Calculated properties

Calculations on HfCuGa2 [P4/mmm] with DFT-r2SCAN yield a V/N of 15.6 Å³ per atom.
Calculations on Ba4Hg [I4/m] with DFT-r2SCAN yield a V/N of 52.4 Å³ per atom.
Measurements on BaAg2Sn2 (I4/mmm) find a volume of 26.26 Å³/atom (diffraction). With DFT-HSE06, we obtain for BaAg2Sn2 [I4/mmm] a V/N of 27.2 Å³ per atom.
With SevenNet-0 (machine-learned potential), we obtain for Tl2SiSe3 [P-1] (ε_biax = -1.6% in the (001) plane) a V/N of 32.1 Å³ per atom.
Calculations on LiAg2SbS4 [I-4] with DFT-r2SCAN yield a V/N of 23.3 Å³ per atom.
Calculations on ScInAl2N4 [P-4m2] (pressurized to 2.5 GPa) with SevenNet-0 (machine-learned potential) yield a V/N of 12.7 Å³ per atom.
Experiment gives CuC4N2H4Cl2 (C2/m) at ambient pressure a volume of 11.66 Å³/atom (293 K, diffraction). Calculations on CuC4N2H4Cl2 [C2/m] (pressurized to 1.5 GPa) with r2SCAN+D3(BJ) yield a V/N of 10.7 Å³ per atom.
With DFT-PBEsol, we obtain for SrCa3Te4 [Cmmm] a V/N of 32.4 Å³ per atom.
With r2SCAN+rVV10, we obtain for AcF2I [P-3m1] (-2.4% strain applied along the [1-100] axis) a V/N of 23.7 Å³ per atom.
With mBEEF, we obtain for HfZrNb2Ge2 [I4mm] a V/N of 18.0 Å³ per atom.
With PET-OMAD-S+D3(BJ) (machine-learned potential), we obtain for ZnInGaSeS2Te [P1] a V/N of 24.1 Å³ per atom.
With DFT-PBEsol, we obtain for Sn4SSeTe2 [R3m] (ε_biax = +2.4% in the (11-20) plane) a V/N of 28.8 Å³ per atom.